Calculated properties

In the lab, TaS2 (Fmm2) shows a volume of 35.06 Å³/atom (diffraction).
Task: estimate the HSE06+D3(BJ) result for TaS2 (#8).
Answer: volume per atom 18.2 Å³/atom

Task: estimate the PBEsol result for CaN2 (#139).
Answer: volume per atom 12.4 Å³/atom

Measurements on MgGeO3 (C2/c) find a volume of 10.88 Å³/atom (293 K, diffraction).
Task: estimate the r2SCAN+D3(BJ) result for MgGeO3 (#11).
Answer: volume per atom 11.9 Å³/atom

Task: estimate the PBEsol result for CaAg3Ga (#107).
Answer: volume per atom 20.3 Å³/atom